Pb2MgZnS4 (Pmmm) was studied in HSE06, where its theoretical energy gap equals 0.00 eV.

Within HSEsol, cubic LiCo2Si (Fm-3m) is found to have a theoretical energy gap of 0.00 eV.

Measurements on NiWO4 (P2/c) find an optical gap of 3.0 eV (from a Tauc plot that assumes an indirect gap, at room temperature, by optical absorption, on a platelet of compacted powder). Within HSE06, wolframite-type nickel tungstate (pressure: 8 GPa) is found to have a theoretical energy gap of 3.17 eV.

Experiment gives MgZnO2 (alloy, P63mc) a band gap of 4.5 eV (film). Within r²SCAN-L, MgZnO2 (I-42d) (-0.75% biaxial strain in the (001) plane) is found to have a theoretical energy gap of 2.29 eV.

tetragonal Cd4SSe2Te (P-4m2) (uniaxially strained by +0.5% along [001]) was studied in HSE06, where its theoretical energy gap equals 1.34 eV.

When CuBS2 (I-42d) is measured, the optical gap is 3.61 eV (at an unstated temperature, by diffuse reflectance, on a powder). tetragonal CuBS2 (I-42d) (-1.6% isotropic strain within the (100) plane) was studied in HSE06, where its theoretical energy gap equals 2.65 eV.

Within HSEsol, orthorhombic GaAl3Au2Rh4Mn2Ti4 (Fmm2) (uniaxially strained by -1.5% along [010]) is found to have a theoretical energy gap of 0.00 eV.

Within SCAN, RbCoF3 (P4/mmm) (on the lattice of KCoF3) (remark: doubtful: the run may have ended in a false, metastable or unconverged electronic or spin state) is found to have a theoretical energy gap of 0.00 eV.

Within HSE06, FePSe (P21/c) (-0.75% uniaxial strain along [001]) is found to have a theoretical energy gap of 1.18 eV.

orthorhombic N3Cl (chlorine azide) (Cmc2_1) (pressure: 1 GPa) was studied in TASK, where its theoretical energy gap equals 2.99 eV.

Within PBEsol, Ru2Co3PtAl6 (P4/mmm) is found to have a theoretical energy gap of 0.00 eV.

orthorhombic Ga2AlZn3Au6Sr3 (F222) (-1.5% isotropic strain within the (010) plane) was studied in SOGGA, where its theoretical energy gap equals 0.00 eV.

hexagonal Ru2Ta (P6_422) (pressure: 6 GPa) was studied in PBEsol, where its theoretical energy gap equals 0.00 eV.

Within HSE06, Cr2Se2ClI (Pmm2) (+3% biaxial strain in the (001) plane, other dimensions held) is found to have a theoretical energy gap of 0.95 eV.

Within TPSSh, LaY3Hf4O14 (R-3m) (-1.5% biaxial strain in the (0001) plane) is found to have a theoretical energy gap of 4.59 eV.

Within BEEF-vdW, Ti3VS3Se5 (P3m1) (+3% uniaxial strain along [1-100]) is found to have a theoretical energy gap of 0.00 eV.

WInO4 (Cmmm) (+1% uniaxial strain along [010]) was studied in HSE06, where its theoretical energy gap equals 0.00 eV.

Within r²SCAN, monoclinic Ga3InP2Sb2 (Cc) (remark: doubtful: the gap is so narrow that the bands may be crossed or inverted) is found to have a theoretical energy gap of 0.09 eV.

Within AM05, Ca3ZnO (Pm-3m) is found to have a theoretical energy gap of 0.00 eV.

cubic NaCs2NF6 (Fm-3m) was studied in DD-PBE0, where its theoretical energy gap equals 5.96 eV.

In the lab, SnS (orthorhombic distorted rocksalt) shows a band gap of 1.1 eV. Within HSE06, β-SnS (Cmcm) is found to have a theoretical energy gap of 0.56 eV.

Within HSE06, Ta3BC3 (Imm2) is found to have a theoretical energy gap of 0.00 eV.

Within rSCAN, monoclinic ordered Ge0.875Si0.125 (Cm) (uniaxially strained by +2.25% along [100]) is found to have a theoretical energy gap of 0.30 eV.

orthorhombic PbPdS (Pca2_1) (fixed PdSnS cell) was studied in r²SCAN, where its theoretical energy gap equals 0.00 eV.

Within HSE06, C4H12F4O2S2Pb2 (P-1) (at 4.5 GPa) is found to have a theoretical energy gap of 5.14 eV.

monoclinic Ag2RuO2F4 (C2/m) (-3% isotropic strain within the (010) plane) was studied in HLE16, where its theoretical energy gap equals 0.84 eV.

tetragonal ScSF (P4/nmm) was studied in MS2, where its theoretical energy gap equals 1.14 eV.

rhombohedral Zn5CdCuO7 (R3m) was studied in PBEsol, where its theoretical energy gap equals 0.00 eV.

Within HSE06, trigonal PtNaO6I (P312) is found to have a theoretical energy gap of 3.33 eV.

Ni2CuIn2 (P-3m1) (+1.5% biaxial strain in the (0001) plane) was studied in MGGAC, where its theoretical energy gap equals 0.00 eV.

CH4 (I-43m) (at 1.5 GPa) was studied in r²SCANh, where its theoretical energy gap equals 9.57 eV.

Ga4AlP2As3 (Imm2) (+2.4% biaxial strain in the (010) plane) was studied in HSE06, where its theoretical energy gap equals 1.63 eV.